We ran r2SCAN meta-GGA on Hf3Zr3Os4Hg3H (Imm2) (no spin) and found that its volume is 18 Å³/atom.
When InZnAsSe (Pmn2₁, #31) is calculated with r2SCAN meta-GGA, the volume is 26 Å³/atom.
When BaCaTh10P12 (P63/mmc) is calculated with r2SCAN meta-GGA, the density is 7.64 g/cm³, the energy above competing phases is 6 meV/atom, the cohesive energy is 6.03 eV/atom and the states at Fermi level is 0.44 per eV per atom.
We ran r2SCAN meta-GGA on W₂Ta₁₄CsSi₁₆N₄₀ (Amm2, #38) and found that its share of the equilibrium shape on its main form of face is 92 % and its mean surface energy of the equilibrium shape is 0.29 J/m².
We ran r2SCAN meta-GGA on Nᵢ in Al₂PdSc₃ (Fd-3m, #227) and found that its binding energy of one added N atom is 4.52 eV, its volume that one added N atom takes up is -3.1 Å³ and its change of the cell's net moment with one N atom added is -2.3 μB.
When AlPt₂Hf₂Sb (I-42d, #122) is calculated with r2SCAN meta-GGA, the volume is 20 Å³/atom.
When trirutile Ta₂MgO₆ is calculated with r2SCAN meta-GGA, the density is 7.81 g/cm³, the energy above competing phases is 6 meV/atom and the cohesive energy is 6.99 eV/atom.
We ran r2SCAN meta-GGA on Bi₃LaK₃CsS₈ (R-3m, #166) and found that its energy of formation is -1.2 eV/atom.
When Hᵢ in Ga₈CuLi₇Te₁₆ (P-4, #81) is calculated with r2SCAN, against HSE06's band edges, the defect's donor level, below the conduction-band bottom is 1.03 eV, the defect's acceptor level, above the valence-band top is 1.09 eV, the defect's deepest level, from the nearer band edge is 1.03 eV and the formation energy of interstitial H⁺ at the valence-band top is 0.79 eV.
We ran r2SCAN meta-GGA on TlMn7O12 (Im-3) and found that its volume is 10 Å³/atom.
We ran r2SCAN+rVV10 on CsRh4Ge3 (P4/mmm) and found that its net moment is 0.0 μB/atom.
We ran r2SCAN meta-GGA on Pa₂BiK₃O₉ (Cmmm, #65) and found that its density is 6.50 g/cm³, its energy above competing phases is 13 meV/atom and its cohesive energy is 5.53 eV/atom.
When Mn₂MgLiTe₄ (I-4, #82) is calculated with r2SCAN meta-GGA, the density is 4.28 g/cm³, the energy above competing phases is 83 meV/atom, the cohesive energy is 3.06 eV/atom and the states at Fermi level is 0.43 per eV per atom.
We ran r2SCAN+D4 on IrTe (P-3m1) and found that its energy of formation is 0.1 eV/atom.
When ZrPa₃N₄ (Cmmm, #65) is calculated with r2SCAN meta-GGA, the bulk modulus is 237 GPa.
We ran r2SCAN meta-GGA on the (213) surface of epsilon-ZrH2 (I4/mmm) and found that its work function is 3.3 eV.
We ran DFT (PBEsol) on Pt₃Ni₅ (P3m1, #156) and found that its bulk modulus is 247 GPa.
When AgHgCdGaS4 (Pc) is calculated with mBJ, the calculated band gap in mBJ is 1.88 eV.
We ran G0W0 with spin-orbit coupling on MoTl₂O₄ (C2, #5) and found that its calculated band gap is 4.6 eV.
We ran r2SCANh on Al₂Cu₇O₁₀ (C2/m, #12) and found that its volume is 10 Å³/atom.
We ran r2SCAN+rVV10 on Cu2CdSnPo4 (I-42m) and found that its bulk modulus is 45 GPa.
We ran r2SCAN meta-GGA on a (201) slab of PdW₂Ta (P4₂/mmc, #131) and found that its surface energy is 2.9 J/m2.
As measured, AlLiSiO4 (R3) has a volume of 11.38 Å³/atom (diffraction). When α-eucryptite (AlLiSiO₄) (R3, #146) is calculated with r2SCAN meta-GGA, the volume is 11 Å³/atom.
We ran r2SCAN meta-GGA on LiGdAg7Hg16Ga7S32 (P-42m) and found that its volume is 24 Å³/atom.
When Ac₃Sb₂N (Pnma, #62) is calculated with r2SCAN meta-GGA, the net moment is 0.0 μB/atom.
Measurements on SbF3 (Ama2) find an optical gap of 4.3 eV (UV-vis-NIR absorption edge). When SbF₃ (Ama2, #40) is calculated with HSE06+D3, the calculated band gap is 5.7 eV.
In the lab, NbFeO4 (P2/c) shows a volume of 10.82 Å³/atom (diffraction). When NbFeO₄ (I4₁md, #109) is calculated with r2SCAN+U, the volume is 11 Å³/atom.
We ran r2SCAN meta-GGA on CdBe₃Po₄ (I-42m, #121) and found that its net moment is 0.0 μB/atom.
When TcZr₂PaBa₂₄O₃₂ (P4/mmm, #123) is calculated with r2SCAN meta-GGA, the calculated band gap is 1.6 eV.
When AgLa₂CsSe₄ (Cmcm, #63) is calculated with DD-r2SCANH with spin-orbit coupling, the excess of the least direct gap over the band gap by DD-r2SCANH is 0.09 eV.
We ran r2SCAN meta-GGA on a (011) slab of Ti₃BO (P2₁/c, #14) and found that its surface energy is 2.5 J/m2.
We ran TASK on CaLaAlTiO6 (Pc) and found that its calculated excess of the least direct gap over the band gap in TASK is 0.03 eV.